DFT results

Li3BiS4 [I4/mmm]
functional: r2SCAN
cell volume per atom: 18.6 A^3/atom

Cr4HfSe8 (chromium hafnium selenide) [P-3m1]
functional: PBEsol
cell volume per atom: 19.5 A^3/atom

CaPb2 [R-3m]
functional: TM
cell volume per atom: 33.1 A^3/atom

Si5Ge6C [P3m1]
functional: GFN1-xTB (tight binding)
cell volume per atom: 21.5 A^3/atom

intermetallic FeNi6 [R-3m]
functional: PBEsol
cell volume per atom: 10.5 A^3/atom

intermetallic La2Rh [R-3m]
functional: N12
cell volume per atom: 30.3 A^3/atom

InSe [C2/m], -1% biaxial strain in the (100) plane
functional: PET-MAD-S 1.6+D3(BJ) (machine-learned potential)
remark: doubtful: it relaxed to a cell whose proportions differ from the given one's by over 8%
cell volume per atom: 26.4 A^3/atom

TaNb2MoC4 (tantalum niobium molybdenum carbide) [P-1], C2/m site ordering
functional: r2SCAN
cell volume per atom: 11.0 A^3/atom

Hf2Zr2CN3 [P3m1], +3% biaxial strain in the (0001) plane
functional: r2SCAN
cell volume per atom: 12.6 A^3/atom

CdB2O4 [I4/m]
functional: PBEsol
cell volume per atom: 10.3 A^3/atom

intermetallic Cu3Ag [Pmmn]
functional: PBEsol
cell volume per atom: 12.7 A^3/atom

Mn23C6 (manganese carbide) [Fm-3m], under 4.5 GPa pressure
functional: PBEsol
remark: doubtful
cell volume per atom: 9.1 A^3/atom
experimental value: Mn23C6 (Fm-3m) at ambient pressure: volume = 10.25 Å³/atom (298 K, diffraction)

intermetallic NiRuAl3 [Cmmm]
functional: PET-OMat-S (machine-learned potential)
cell volume per atom: 13.4 A^3/atom

ZrPdGe (zirconium palladium germanide) [P-6m2]
functional: PET-OMAD-S (machine-learned potential)
cell volume per atom: 16.9 A^3/atom

La2ScInO6 [C2/m]
functional: PBEsol
cell volume per atom: 13.5 A^3/atom

C7H5Br2NO2 [P-1]
functional: rVV10
cell volume per atom: 12.0 A^3/atom
experimental value: volume = 12.35 Å³/atom (293 K, diffraction)

Co2Cu2In2BiSb [P1], ordering with P1 symmetry, 67% of pairs unlike
functional: PBEsol
cell volume per atom: 16.9 A^3/atom

intermetallic Co4Pd5PtNi2 [P1], ordering with P1 symmetry, 35% of pairs unlike
functional: PET-OMat-S (machine-learned potential)
cell volume per atom: 13.4 A^3/atom

AlNi2Cu5 [C2/m], at 5 GPa
functional: PET-OMAD-S (machine-learned potential)
cell volume per atom: 11.0 A^3/atom

Mg2Lu3In [Cmmm]
functional: PBEsol
cell volume per atom: 24.4 A^3/atom

Ga2B5N6P [R3m], (0001) in-plane biaxial strain of -1%
functional: PBEsol
cell volume per atom: 8.1 A^3/atom

Hf2Si (hafnium silicide) [I4/mcm]
functional: PBEsol
cell volume per atom: 18.2 A^3/atom

intermetallic Fe6In2SnPb3 [Imm2], under 9 GPa pressure
functional: r2SCAN
remark: not the ground state
cell volume per atom: 17.7 A^3/atom

Ti2SnPtS8 (titanium tin platinum sulfide) [P2/m], (001) in-plane biaxial strain of +0.5%
functional: r²SCAN+D3(BJ)
cell volume per atom: 20.3 A^3/atom